Compound & Symmetry & Method & Volume [Å³ per atom] & observed \\
\hline
Ta$_{4}$MoWC$_{2}$N$_{4}$ & Cm, no. 8 & PET-MAD-S 1.6 (machine-learned potential) & 11.4 & - \\
Cu$_{2}$NiSn & P2$_{1}$/m, no. 11 & AM05 & 13.4 & Cu2NiSn (Fm-3m): volume 13.26 Å³/atom (diffraction) \\
diamond cubic tin & - & PET-OMat-S (machine-learned potential) & 36.8 & volume 34.19 Å³/atom (diffraction) \\
S & Pm-3m & DFT (PBEsol) & 16.4 & S (Fddd): volume 26.15 Å³/atom (293 K, diffraction) \\